DFT results

Compound & Method & Calculated smallest valence-to-conduction band separation at the same k-point [eV] & Crystallographic density D$_x$ [g/cm3] & E$_{compound}$ − E$_{competing}$ phases [meV/atom] & observed \\
\hline
B1 CaSe & HSEsol & 3.92 & 3.88 & -374 & smallest direct gap = 4.9 eV, density = 3.82 g/cm³ \\